DFT results

Within HSE06@PBE, Ba1 Cl1 F1 in F-43m (at 4 GPa) is found to have a calculated Eg of 8.17 eV. Within GW (G0W0 from LDA), ordered In0.5Al0.5Sb in P3m1 (+5.4% shear strain between [11-20] and [0001]) is found to have a calculated Eg of 0.70 eV. Al2 Ga1 O6 Y1 in R32 (R3 order with 25% unlike pairs) was studied in DFT-PBEsol, where its calculated Eg equals 2.64 eV. Within DFT-PBEsol, In1 O6 Sc3 in R3 is found to have a calculated Eg of 3.74 eV. C1 Si1 Zr2 in Pmmn (at 1.5 GPa) was studied in LAK, where its calculated Eg equals 0.00 eV. Within DFT-PBEsol, Ag1 Al1 in Pm (-1.5% biaxial strain in the (001) plane) is found to have a calculated Eg of 0.00 eV. O5 Ta2 in Pmmn was studied in DFT (r2SCAN), where its calculated Eg equals 2.87 eV. In experiments on O5 Ta2 (phase not stated), the band gap is 4.0 eV (approximate). Within DFT (r2SCAN), Ag1 Cu1 O1 in Cmme (at 2.5 GPa) is found to have a calculated Eg of 0.67 eV. Within revPBE, TaVN in P3m1 is found to have a calculated Eg of 0.00 eV. Within PBE+D3(BJ), ordered WSe0.5Te1.5 in P3m1 (at 4 GPa) is found to have a calculated Eg of 0.41 eV. Al4 Ga1 P4 Sb1 in Cm (-3% biaxial strain in the (001) plane) was studied in mBJ, where its calculated Eg equals 0.89 eV. Hg1 N2 Ti2 in P4mm (at 10 GPa) was studied in DFT (r2SCAN), where its calculated Eg equals 0.00 eV. Within HSE06@PBE, Cd1 Mg1 O4 Zn2 in P1 (P1 order with 73% unlike pairs) is found to have a calculated Eg of 2.45 eV. Ge3 O8 Ti1 in Immm (on the lattice of TiSi3O8) was studied in hybrid DFT (HSE06), where its calculated Eg equals 3.96 eV. Within DFT (r2SCAN), anti-Ruddlesden-Popper Ca4Sb2O in I4/mmm is found to have a calculated Eg of 1.27 eV. Within GW (G0W0 from PBE), wurtzite ZnTe in P63mc is found to have a calculated Eg of 2.09 eV. Experimentally, ZnTe (P63mc) has a band gap of 2.3 eV (nanostructure, micro-photoluminescence of single nanowires at room temperature). N2 Ru1 Zr1 in R-3m (+2% biaxial strain in the (0001) plane) was studied in DFT (LDA), where its calculated Eg equals 0.44 eV. Within HSE06@PBE, Mg2N2O7 in C2/m is found to have a calculated Eg of 1.78 eV. Within hybrid DFT (HSE06), Se3 W1 in P21/c is found to have a calculated Eg of 0.80 eV. Within HSE06@PBE, NaBiS2 in I41/amd (+2.4% uniaxial strain along [100]) is found to have a calculated Eg of 0.97 eV. Experiment gives NaBiS2 (alloy, Fm-3m) a band gap of 1.4 eV (nanostructure, optical absorption). Within PBE0, Ba1 Te2 in I4/mcm (+2% biaxial strain in the (001) plane) is found to have a calculated Eg of 1.72 eV. Cu1 S3 Ta1 in Pnma (+0.5% biaxial strain in the (001) plane) was studied in WC, where its calculated Eg equals 0.46 eV. As measured, unstrained Cu1 S3 Ta1 (Pnma) has a band gap of 1.24 eV (photoluminescence). Ba1 O2 Sn1 in P4mm was studied in DFT (r2SCAN), where its calculated Eg equals 1.28 eV. In2GaAlN4 in P3m1 was studied in HSE06@PBE, where its calculated Eg equals 1.54 eV.